DFT-PBEsol run on Ti3GaN (Cmcm) finished: formation energy = -1.18 eV per atom
WC run on hexagonal Ni2In (P63/mmc) finished: formation energy = -0.04 eV per atom
DFT-r2SCAN run on B19 TiPt finished: formation energy = -1.01 eV per atom
DFT-r2SCAN run on Hg2SnSiAs4 (I-42m) finished: formation energy = 0.00 eV per atom
DFT-HSE06 run on PbMg2ZnTe4 (Pmm2) finished: formation energy = -0.70 eV per atom
SCAN+rVV10 run on Ta8Pt (I4/mmm) (remark: doubtful: it includes the strain energy of another functional's geometry) finished: formation energy = -0.23 eV per atom
DFT-PBEsol run on Co2Zn2GaSn (Amm2) finished: formation energy = -0.15 eV per atom
OFR2 run on Au4In3Sn3Sb2 (R3m) (remark: doubtful: it includes the strain energy of another functional's geometry) finished: formation energy = -0.11 eV per atom
MACE-MPA-0 (machine-learned potential) run on Sr5TaSb3O15 (P3m1) finished: formation energy = -2.49 eV per atom
SCAN run on K2TiPoO6 (Fm-3m) finished: formation energy = -1.93 eV per atom
DFT-HSE06 run on MgCd2Y3Au2Ag (Amm2), Amm2 order with 33% unlike pairs (remark: doubtful: it includes the strain energy of another functional's geometry) finished: formation energy = -0.62 eV per atom
LAK run on In4AsSb3 (I-42m) finished: formation energy = -0.36 eV per atom
DFT-HSE06 run on SrTlAlSe4 (P4/nbm) finished: formation energy = -1.14 eV per atom
DFT-HSE06 run on BeHg3Te3S (R3m) (remark: doubtful: it includes the strain energy of another functional's geometry) finished: formation energy = -0.31 eV per atom
rev-vdW-DF2 run on NbSn2PtSe8 (P2/m) finished: formation energy = -0.41 eV per atom
DFT-HSE06 run on SrAl2O4 (Ama2) finished: formation energy = -3.20 eV per atom [experiment: SrAl2O4 (P21): formation enthalpy -2325 kJ/mol (298 K, Barin's thermochemical tables)]